r2SCAN+rVV10 predicts that CdZnSe2 (Pna21, No. 33) has a calculated density of 5.52 g/cm³, a ΔE vs. competing phases of 5 meV/atom and an E_coh of 2.88 eV atom⁻¹.
r2SCAN meta-GGA gives MoOs2 (C2/m, No. 12) a shear modulus of 195 GPa and an elastic modulus of 497 GPa.
r2SCAN+U predicts that the (100) surface of Cs2KMoF6 (Fm-3m) has a surface energy σ of 0.39 J m⁻².
derived from AMSET without the carriers' screening of phonons (r2SCAN's bands fitted to HSE06's, with spin-orbit coupling), and from the phonons' Boltzmann equation (r2SCAN) predicts that Y2ScN3 (P-3m1) has a peak n-type ZT at 300 K with the calculated lattice thermal conductivity of 0.052.
HSE06+D3 gives CdIn4As4Se (R3m, No. 160) a calculated smallest direct gap of 0.58 eV, a calculated band gap in the presence of spin-orbit coupling of 0.45 eV, a calculated density of 5.75 g/cm³ and a ΔE vs. competing phases of 10 meV/atom.
DFT (PBEsol) predicts that B20 RhSi (P213) has an average volume per atom of 12.8 Å3/atom. Experiment gives RhSi (P21/c) a volume of 13.04 Å³/atom (diffraction).
Boltzmann equation in r2SCAN predicts that Lu2Sn2O7 (Fd-3m) has a wave-like tunneling fraction of the lattice thermal conductivity at 300 K from the Boltzmann transport equation with r2SCAN of 24.82 %, a ratio of largest to smallest principal lattice thermal conductivity at 300 K from the phonon Boltzmann equation at the r²SCAN level of 1.00, a κ_lat along the lowest-conductivity axis (T = 300 K, r²SCAN) of 2.38 W m⁻¹ K⁻¹, a mean phonon Γ/ω at 300 K (r2SCAN BTE) of 5.86 % and an average lattice thermal conductivity at 300 K from the Boltzmann transport equation with r2SCAN of 2.38 W m⁻¹ K⁻¹.
r2SCAN+rVV10 predicts that Sc3ZrO (P4/mmm, No. 123) has a shear modulus of 38 GPa and an elastic modulus of 99 GPa.
r2SCAN meta-GGA gives LiCa3RuO6 (R-3c, No. 167) an average volume per atom of 11.9 Å3/atom.
r2SCANh predicts that Ta2O2(Se2O5)(SeO3)2 (Pc, No. 7) has a calculated E_gap of 3.91 eV.
r2SCAN meta-GGA gives the La2SeS2(0001) surface (P-3m1, No. 164) a surface energy σ of 0.45 J m⁻².
r2SCAN meta-GGA predicts that Co3Be2B (Cmcm, No. 63) has an average volume per atom of 8.5 Å3/atom.
r2SCAN meta-GGA gives GdSF (P4/nmm) a shear modulus of 58 GPa and an elastic modulus of 148 GPa.
r2SCAN meta-GGA predicts that Fe8Al2Si (C2/m) has an average volume per atom of 12.0 Å3/atom.
r2SCAN meta-GGA predicts that BiPdS (P213, No. 198) has a ratio of the second-largest to the largest principal plasma energy of 1, a solar absorptance of a flat surface of 49 %, a T_vis (daylight, 200 nm thick film) of 0.00 %, a plasmonic quality factor −ε1/ε2 at 555 nm of 0.00, a reflectance at 555 nm of 47 % and a polarization-dependent reflectance difference (555 nm) of 0 points.
r2SCANh predicts that Li2ZnSiSe4 (I-4, No. 82) has a magnetization M of 0.00 μ_B/atom.
r2SCAN+U predicts that MgMn(CO3)2 (R-3, No. 148) (remark: without scattering by spins) has an a-axis lattice thermal conductivity κ_lat at 300 K (r2SCAN+U, phonon BTE) of 9.00 W m⁻¹ K⁻¹, a lattice contribution to the thermal conductivity along b at 300 K (Peierls–Boltzmann equation, r2SCAN with a Hubbard U correction) of 9.00 W m⁻¹ K⁻¹, a lattice thermal conductivity along the c axis at 300 K (BTE, r2SCAN+U) of 7.54 W m⁻¹ K⁻¹, a largest principal value of the r2SCAN+U BTE lattice thermal conductivity tensor at 300 K of 9.00 W m⁻¹ K⁻¹ and an average lattice thermal conductivity of the isotopically pure crystal at 300 K (BTE, r2SCAN+U) of 8.56 W m⁻¹ K⁻¹.
r2SCAN+rVV10 predicts that Sc2BiAs (P63/mmc) has a magnetization M of 0.00 μ_B/atom.
r2SCAN+U predicts that double perovskite Sm2MgTiO6 (remark: without LO-TO splitting) has a highest Γ-point phonon frequency of 703 cm-1.
r2SCAN meta-GGA gives CuInSiS4 (I-4) a shear modulus of 24 GPa and an elastic modulus of 61 GPa.
r2SCAN meta-GGA gives ScZr4N4 (C2/m, No. 12) a ΔHf of -1.81 eV atom⁻¹.
r2SCAN meta-GGA predicts that Ni7B3 (P63mc, No. 186) has an average volume per atom of 8.9 Å3/atom.
HSE06 hybrid DFT predicts that BaCu2S2 (I41/amd, No. 141) has a κ_lat (a axis, 300 K, HSE06 BTE) of 2.12 W m⁻¹ K⁻¹, a b-axis lattice thermal conductivity at 300 K (HSE06, phonon BTE) of 2.12 W m⁻¹ K⁻¹, a component of the lattice thermal conductivity tensor along c at 300 K (DFT-HSE06, BTE) of 1.44 W m⁻¹ K⁻¹, a phonon mean free path at which the normalized cumulative κL reaches 0.5 (BTE with HSE06, T = 300 K) of 11.6 nm, an isotropic average of κl at 300 K in the absence of isotopic disorder (HSE06 Boltzmann transport calculation) of 1.90 W m⁻¹ K⁻¹ and a relative contribution of four-phonon processes to the scattering of heat-carrying modes at 300 K, from the Boltzmann transport equation with HSE06 of 14.8 %. In experiments on BaCu2S2 (I4/mmm), the thermal conductivity is 0.86 W/(m K) (polycrystal, 295 K, laser flash) and the thermal conductivity is 0.6 W/(m K) (polycrystal, 295 K, total thermal conductivity).
Boltzmann equation in r2SCAN, with La's mass set to 300 gives La2SnSe (I41/amd, No. 141) (temperature: 300, mass of: La, mass: 300.0) (remark: without scattering by electrons; metallic, and in good metals electrons carry most of the heat; the lattice part leaves out scattering by electrons, so may be too high) a b-direction κph at 300 K from the Peierls–Boltzmann equation at the r²SCAN level, with one element assigned a different atomic mass of 5.70 W m⁻¹ K⁻¹ and a c-axis lattice thermal conductivity at 300 K from the Boltzmann transport equation in r2SCAN with the atomic mass of one element altered of 4.95 W m⁻¹ K⁻¹.